First-principles data

Ba2CuTeO6 [I4/mmm, no. 139] by PBEsol -> ρ 7.015 g cm⁻³, average distance from each atom to its closest neighbor 2.131 Å, ⟨d⟩ from the Ba site to its 8 NNs 2.855 Å
CuGaSeTe [I4mm, no. 107] by rev-vdW-DF2 -> ρ 6.881 g cm⁻³, average distance from each atom to its closest neighbor 2.551 Å, length of lattice vector a 3.846 Å, c-axis lattice parameter 11.09 Å, ⟨d⟩ from the Cu site to its 4 NNs 2.613 Å
LiTaO3 [R3c, no. 161], under 12 GPa by PBEsol -> ρ 8.049 g cm⁻³, average distance from each atom to its closest neighbor 1.910 Å, ⟨d⟩ from the Ta site to its 6 NNs 1.968 Å [experimental value: LiTaO3 (R3c) at ambient pressure: density = 7450 kg/m³ (single crystal, trigonal 3m)]
Li2InCd [Fm-3m, no. 225] by PBEsol -> ρ 5.610 g cm⁻³, average distance from each atom to its closest neighbor 2.851 Å, length of lattice vector a 6.585 Å, ⟨d⟩ from the Cd site to its 8 NNs 2.851 Å
Sr4AlNbO8 [C2/m, no. 12] by PBE -> ρ 5.080 g cm⁻³, average distance from each atom to its closest neighbor 2.121 Å, length of lattice vector a 13.25 Å, b-axis length 3.950 Å, c-axis lattice parameter 7.822 Å, ∠(a, c) of the conventional cell 107.1 degrees
Mg3GaC [Pm-3m] by PBEsol -> ρ 3.074 g cm⁻³, average distance from each atom to its closest neighbor 2.367 Å, length of lattice vector a 4.372 Å, ⟨d⟩ from the C site to its 6 NNs 2.186 Å
NbWAl10 [R-3, no. 148] by r2SCAN -> ρ 4.877 g cm⁻³, average distance from each atom to its closest neighbor 2.712 Å, length of lattice vector a 4.946 Å, c-axis lattice parameter 26.35 Å, ⟨d⟩ from the W site to its 12 NNs 2.785 Å
Sr2ZrMnO6 [P4/mmm] by PBE (remark: not the ground state) -> ρ 5.411 g cm⁻³, average distance from each atom to its closest neighbor 2.117 Å, length of lattice vector a 5.607 Å, c-axis lattice parameter 4.074 Å, ⟨d⟩ from the Mn site to its 6 NNs 1.939 Å
CsPb2Cl5 [I4/mcm, no. 140] by LDA -> ρ 5.462 g cm⁻³, average distance from each atom to its closest neighbor 2.877 Å, length of lattice vector a 7.909 Å, c-axis lattice parameter 14.09 Å, first-shell ⟨d⟩ at the Cl site 2.865 Å [experimental value: a = 8.107, c = 14.698 Å (223 K, diffraction)]
delta-TiH2 [Fm-3m] by PBE -> ρ 3.836 g cm⁻³, average distance from each atom to its closest neighbor 1.914 Å, length of lattice vector a 4.420 Å, ⟨d⟩ from the Ti site to its 8 NNs 1.914 Å [experimental value: density = 3.752 g/cm³ (fcc), a = 4.44 Å (fcc, made by self-propagating combustion synthesis, X-ray diffraction)]
KSbV2O8 [R-3, no. 148] by PBE -> ρ 3.325 g cm⁻³, average distance from each atom to its closest neighbor 1.852 Å, length of lattice vector a 5.257 Å, c-axis lattice parameter 24.46 Å, ⟨d⟩ from the V site to its 4 NNs 1.730 Å
oldhamite (CaS), uniaxial strain ε = -1% along [001] by PBE -> ρ 2.582 g cm⁻³, average distance from each atom to its closest neighbor 2.830 Å, shortest S nearest-neighbour distance 2.830 Å, maximum distance from S to its first-shell neighbors 2.863 Å, average transverse strain 0.164 % [experimental value: unstrained CaS (oldhamite, Fm-3m): density = 2.56 g/cm³]
Pb2HfTiO6 [Amm2, no. 38] by PBE -> ρ 8.736 g cm⁻³, average distance from each atom to its closest neighbor 2.046 Å, length of lattice vector a 4.057 Å, c-axis lattice parameter 8.566 Å
GaB2As3 [P3m1, no. 156] by r2SCAN -> ρ 5.283 g cm⁻³, average distance from each atom to its closest neighbor 2.129 Å, length of lattice vector a 3.584 Å, c-axis lattice parameter 8.930 Å, ⟨d⟩ from the Ga site to its 4 NNs 2.344 Å
PdAu [Fd-3m, no. 227] by r2SCAN -> ρ 15.52 g cm⁻³, average distance from each atom to its closest neighbor 2.842 Å, length of lattice vector a 8.039 Å
Mg2ZnP2 [I4/mmm, no. 139] by PBEsol -> ρ 2.820 g cm⁻³, average distance from each atom to its closest neighbor 2.368 Å, length of lattice vector a 3.763 Å, c-axis lattice parameter 14.63 Å, first-shell ⟨d⟩ at the P site 2.191 Å